Simulation summary

Compound, Space group, System, Theory, Remark, Result, observed
NaNbSe₂, P6̄m2, -, HSE06, -, calculated band-gap energy 0.84 eV, -
NaHgF₃, R3c, -, PBEsol, -, electron band mass 0.47 m_0, -
RuAgP, F4̄3m, -, MS1, -, volume per atom 15.2 Å3/atom, -
ZnMnAsO, P4/nmm, spins up-down-up-down, PBEsol, -, calculated band-gap energy 0.00 eV, -
Ba₂Ni₃Sb₂O₂, I4/mmm, -, HSE06, -, calculated band-gap energy 0.00 eV, -
ordered Hf₀.₇₅Ti₀.₂₅Se₁.₂₅Te₀.₇₅, P3m1, -, LDA, -, calculated band-gap energy 0.00 eV, -
Cd₂CoHgTe₄, Pmm2, -, MACE-MPA-0 (machine-learned potential), -, GH 14.40 GPa; VRH Young's modulus 38.37 GPa; highest phonon frequency at q = 0 for the cell used in the calculation 178.6 cm^-1; Poisson's ratio νH in the Hill approximation 0.333; polycrystalline longitudinal sound velocity 3.055 km s⁻¹; S-wave velocity of the polycrystalline material 1.530 km s⁻¹, -
ScB₄As₅, I4̄, -, PBEsol, -, directionally averaged hole effective mass (harmonic mean) 0.464 m_0, -
UPtSn, P6̄2m, +1.5% uniaxial deformation along [11̄00], PBEsol, -, cell parameter a 7.386 Å; lattice parameter c 4.093 Å; ρ 14.31 g/cm3; mean nearest-neighbour (NN) spacing 2.852 Å; mean ε_trans -0.547 %, -
Hf₃Sn, Pm3̄n, -, PBEsol, -, "near-Fermi-level density of states (DOS, window half-width ≈ 0.2 eV) 1.210 states/eV per atom; GH 42.51 GPa; VRH Young's modulus 114.1 GPa; elastic stiffness c11 234.0 GPa; elastic stiffness c12 63.20 GPa; elastic stiffness c44 25.57 GPa", -
Y3Al5O12, Ia-3d, on the lattice of Y3Fe5O12, PBEsol, -, lowest q = 0 optical phonon frequency ν_opt (minus sign if imaginary) 106.5 cm^-1, -
Mg₂Y₆N, Fm3̄m, "-2.4% (001) biaxial strain, out-of-plane dimension fixed", PBEsol, -, "near-Fermi-level density of states (DOS, window half-width ≈ 0.2 eV) 1.162 states/eV per atom; energy difference ΔE with respect to the unstrained lattice 12.38 meV atom⁻¹; mean biaxial stress (tension positive) -3.303 GPa", -
perovskite magnesium metagermanate, Pnma, -, PBEsol, -, volume per atom 9.3 Å3/atom, "MgGeO3 (C2/c): volume 10.88 Å³/atom (293 K, diffraction)"
Ta₃V₇FeAl, P3m1, -, AM05, doubtful: it includes the strain energy of another functional's geometry, formation energy per atom -0.13 eV atom⁻¹, -
RbKMoCl₄Br₂, C2, -2.4% uniaxial deformation along [001], HSE06, -, calculated band-gap energy 1.23 eV, -
Hg3STe2, P3m1, -, PET-OMAD-S (machine-learned potential), -, bulk modulus 44 GPa, -
SrMgAg₂Ga₂, P3̄m1, -, HSE06, -, "near-Fermi-level density of states (DOS, window half-width ≈ 0.2 eV) 0.322 states/eV per atom", -
HfZrB4, P6/mmm, -3% biaxial strain in the (10-10) plane, PET-OMat-S (machine-learned potential), -, energy difference ΔE with respect to the unstrained lattice 36.58 meV atom⁻¹; mean biaxial stress (tension positive) -20.30 GPa, -
La3Al15Ti5O37, Cc, -, MACE-MPA-0 (machine-learned potential), -, volume per atom 10.7 Å3/atom, "volume 9.93 Å³/atom (293 K, diffraction)"
B2 HfRu, Pm-3m, -1.5% uniaxial strain along [111], PET-MAD-S 1.6 (machine-learned potential), -, lowest q = 0 optical phonon frequency ν_opt (minus sign if imaginary) 155.8 cm^-1, -
Ru₃RhCo₆, P3m1, -, SevenNet-l3i5 (machine-learned potential), -, volume per atom 12.5 Å3/atom, -
FePd₃, I4/mmm, -, r²SCAN, -, volume per atom 14.4 Å3/atom, -
Zr₃Co₄Si₄, Immm, -, r²SCAN, -, distance from Si to its farthest first-shell neighbor 2.785 Å, -
Ti₅Pb₃, Cmmm, -, PBEsol, "doubtful: the average over energy may be far from the value at the Fermi level itself, and can even change the other way", "near-Fermi-level density of states (DOS, window half-width ≈ 0.2 eV) 1.165 states/eV per atom", -